WYN$_3$ [Cmcm, orthorhombic] was studied in HSE06 hybrid DFT, where its theoretical band gap equals 2.10 eV.
Within r2SCAN meta-GGA, Ir$_2$ZrAs$_2$ [I4/mmm, tetragonal] (using the ZrCo$_2$As$_2$ cell parameters) is found to have a density of states N(E) averaged over approximately E$_F$ ± 0.2 eV of 0.629 states/eV per atom.
Within r2SCAN meta-GGA, hcp Ga [P63/mmc] is found to have a density of states N(E) averaged over approximately E$_F$ ± 0.2 eV of 0.371 states/eV per atom, an average v$_F$ of 17.11 10⁵ m/s, a polarization-averaged intraband plasma energy of 13.22 eV, a Drude ħω_p (ab-plane component) of 13.23 eV, a bare c-axis plasma frequency ω$_p$,c of 13.19 eV and a product of resistivity and electron mean free path, averaged over directions of 5.110 10⁻¹⁶ Ω m².
rhombohedral Ca3SiO5 [R3m] (+0.5% uniaxial strain along [0001]) was studied in r2SCAN meta-GGA (remark: without LO-TO splitting), where its highest optical phonon frequency at Γ equals 967 1/cm.
Within HSE06 hybrid DFT, NaK$_5$O$_2$Po [P4/mmm, tetragonal] is found to have a theoretical band gap of 1.65 eV.
Within HSE06+BSE, KBC [P63/mmc] is found to have a 50th-percentile optical transition energy of 3.084 eV.
Ga$_2$PN [Cm, monoclinic] was studied in DFT (PBEsol), where its Hill-averaged shear modulus G$_H$ equals 63.49 GPa, its Hill Young's modulus E$_H$ equals 160.8 GPa, its highest Gamma-point phonon wavenumber of the calculated cell equals 560.8 1/cm, its ΔH$_{mix}$ relative to GaN (P63mc) and GaP (P63mc) equals 235.2 meV atom⁻¹, its Hill-averaged Poisson ratio equals 0.267 and its hardness (Vickers, empirical estimate) equals 9.586 GPa.
Pb$_4$Se$_2$STe [Cm, monoclinic] (uniaxially strained by +1% along [001]) was studied in HSE06 hybrid DFT, where its theoretical band gap equals 0.86 eV.
Within r2SCAN meta-GGA, A15 AuV$_3$ is found to have a volume of 14.2 A^3/atom. Experiment gives AuV3 (Pm-3m) a volume of 15.57 Å³/atom (diffraction).
Lu4N2Te2Se [C2/m] was studied in HSE06 hybrid DFT, where its theoretical band gap equals 1.58 eV.
YPt [Pm-3m] was studied in r2SCAN+rVV10, where its density of states N(E) averaged over approximately E$_F$ ± 0.2 eV equals 0.485 states/eV per atom, its average v$_F$ equals 8.978 10⁵ m/s, its polarization-averaged intraband plasma energy equals 7.135 eV and its product of resistivity and electron mean free path, averaged over directions equals 8.809 10⁻¹⁶ Ω m².
chalcopyrite magnesium germanium phosphide was studied in DFT-LDA, where its theoretical band gap equals 1.33 eV. Measurements on MgGeP2 (sphalerite, F-43m) find a band gap of 2.0 eV.